rhombohedral Ge3Si (R-3m), +1.5% biaxial strain in the (0001) plane by PET-MAD-S 1.6 (machine-learned potential) (remark: without LO-TO splitting) → highest optical phonon frequency at Γ 462 cm⁻¹
GaBAsSb (P3m1) by PBEsol (remark: without LO-TO splitting) → highest optical phonon frequency at Γ 706 cm⁻¹
PbSi5N8 (Pm) by PET-OMat-S (machine-learned potential) (remark: without LO-TO splitting) → highest optical phonon frequency at Γ 981 cm⁻¹
trigonal As4Si3 (P31c) by PET-MAD-S 1.6+D3(BJ) (machine-learned potential) (remark: without LO-TO splitting) → highest optical phonon frequency at Γ 435 cm⁻¹
KYPb2O6 (I-42m) by MACE-MPA-0+D3(BJ) (machine-learned potential) (remark: without LO-TO splitting) → highest optical phonon frequency at Γ 611 cm⁻¹
zincblende GeSi, at 2 GPa by LDA (remark: without LO-TO splitting) → highest optical phonon frequency at Γ 421 cm⁻¹ [observed: Si0.5Ge0.5 (diamond-type random alloy, Fd-3m): highest zone-centre phonon = 490 cm⁻¹ (film, 300 K, Raman scattering)]
cubic O3W, -1.5% uniaxial strain along [001] by vdW-DF-cx (remark: without LO-TO splitting) → highest optical phonon frequency at Γ 658 cm⁻¹
3R-GaSe, +2% biaxial strain in the (0001) plane by SevenNet-0+D3(BJ) (machine-learned potential) (remark: without LO-TO splitting) → highest optical phonon frequency at Γ 275 cm⁻¹ [observed: unstrained GaSe (γ, R3m): highest zone-centre phonon = 307.4 cm⁻¹ (single crystal, 298 K, A1 mode, Raman scattering)]